First-principles data

- Ta2VWC2 (space group P3m1, no. 156): PBEsol atomic volume 12.6 A^3/atom
- SrMg2N2 (space group P-3m1): PBEsol atomic volume 14.2 A^3/atom
- rock-salt AgCl (space group Fm-3m), at 4 GPa: PBE+D3(BJ) atomic volume 19.7 A^3/atom; vs observed: AgCl (Fm-3m) at ambient pressure: volume 21.33 Å³/atom (diffraction)
- NaN3 (space group R-3m, no. 166), at a pressure of 7.5 GPa: r2SCAN atomic volume 11.9 A^3/atom
- Heusler HfPd2Al (space group Fm-3m), at 4 GPa: PET-OMAD-S (machine-learned potential) atomic volume 15.6 A^3/atom
- Mg4PbGe (space group P4/mmm, no. 123): AM05 atomic volume 24.4 A^3/atom
- hexagonal ZnSe: PBEsol atomic volume 22.3 A^3/atom; vs observed: volume 22.39 Å³/atom (diffraction)
- Rb2PbCl6 (space group Fm-3m, no. 225): r2SCAN atomic volume 30.1 A^3/atom; vs observed: volume 29.46 Å³/atom (diffraction)
- HfSiC2 (space group R3m, no. 160), ε_biax = -1.2% in the (0001) plane: PBEsol atomic volume 12.7 A^3/atom
- ZnSiN2 (space group P3m1), +2% biaxial strain in the (10-10) plane: PBEsol atomic volume 10.7 A^3/atom
- ordered Ga0.5Al0.5P (space group P-4m2, no. 115), ε_biax = +3.6% in the (110) plane: LDA atomic volume 20.6 A^3/atom
- TiSiC2 (space group P-4m2), -0.8% biaxial strain in the (110) plane: LDA atomic volume 11.3 A^3/atom
- Si, at a pressure of 4 GPa: PBEsol atomic volume 19.3 A^3/atom; vs observed: Si (Fd-3m) at ambient pressure: volume 20.02 Å³/atom (298 K, diffraction)
- NaCl-type BaSe, ε_biax = +1% in the (001) plane: PBEsol atomic volume 35.9 A^3/atom; vs observed: unstrained BaSe (Fm-3m): volume 35.94 Å³/atom (diffraction)
- clausthalite (PbSe), ε_biax = -0.8% in the (001) plane: PET-MAD-S 1.6 (machine-learned potential) atomic volume 29.2 A^3/atom; vs observed: unstrained PbSe (Fm-3m): volume 28.45 Å³/atom (120 K, diffraction)
- zinc-blende CdTe (space group F-43m), +1.5% uniaxial strain along [001]: r2SCAN atomic volume 35.4 A^3/atom; vs observed: unstrained CdTe (F-43m): volume 34.01 Å³/atom (diffraction)
- rutile ZnF2: PBEsol atomic volume 11.7 A^3/atom; vs observed: volume 11.56 Å³/atom (293 K, diffraction)
- Heusler NbRu2Al, at a pressure of 6 GPa: PBEsol atomic volume 14.0 A^3/atom; vs observed: NbRu2Al (Fm-3m) at ambient pressure: volume 14.43 Å³/atom (diffraction)
- c-BP: LDA atomic volume 11.3 A^3/atom; vs observed: volume 11.77 Å³/atom (diffraction)
- GaP: PBE atomic volume 21.0 A^3/atom; vs observed: volume 20.24 Å³/atom (diffraction)
- β′-AgCd: PET-OMAD-S (machine-learned potential) atomic volume 18.1 A^3/atom; vs observed: volume 18.46 Å³/atom (diffraction)
- LaIr3B2 (space group P6/mmm): PBEsol atomic volume 13.6 A^3/atom; vs observed: volume 13.82 Å³/atom (diffraction)
- AgLa (space group Pm-3m, no. 221): MACE-MPA-0 (machine-learned potential) atomic volume 28.1 A^3/atom; vs observed: volume 26.58 Å³/atom (diffraction)
- Heusler ZrNi2Ga (space group Fm-3m, no. 225): PET-OMAD-S (machine-learned potential) atomic volume 13.7 A^3/atom; vs observed: volume 14.21 Å³/atom (diffraction)
- alpha-B (space group R-3m), -1% biaxial strain in the (0001) plane: PBEsol atomic volume 7.0 A^3/atom; vs observed: unstrained B (R-3m): volume 7.32 Å³/atom (diffraction)
- tetragonal SrC2 (space group I4/mmm), +2% uniaxial strain along [110]: r2SCAN atomic volume 19.4 A^3/atom; vs observed: unstrained SrC2 (I4/mmm): volume 19.09 Å³/atom (diffraction)
- GaAs: PBEsol atomic volume 23.0 A^3/atom; vs observed: volume 22.59 Å³/atom (diffraction)
- sphalerite-type CdSe, at a pressure of 3 GPa: PBE+D3 atomic volume 27.4 A^3/atom; vs observed: CdSe (P63mc) at ambient pressure: volume 28.05 Å³/atom (diffraction)
- ordered CdS0.5Se0.5 (space group P-4m2, no. 115), uniaxially strained by +2% along [001]: Stillinger-Weber (force field) atomic volume 26.5 A^3/atom
- CsCl-type AuZn, at a pressure of 20 GPa: PBE atomic volume 14.4 A^3/atom; vs observed: AuZn (Pm-3m) at ambient pressure: volume 15.48 Å³/atom (diffraction)
- zinc-blende SiC, uniaxially strained by -0.8% along [110]: optB88-vdW atomic volume 10.4 A^3/atom; vs observed: unstrained SiC (F-43m): volume 10.35 Å³/atom (diffraction)
- InAl2N3 (space group I-4m2, no. 119): SevenNet-l3i5 (machine-learned potential) atomic volume 12.3 A^3/atom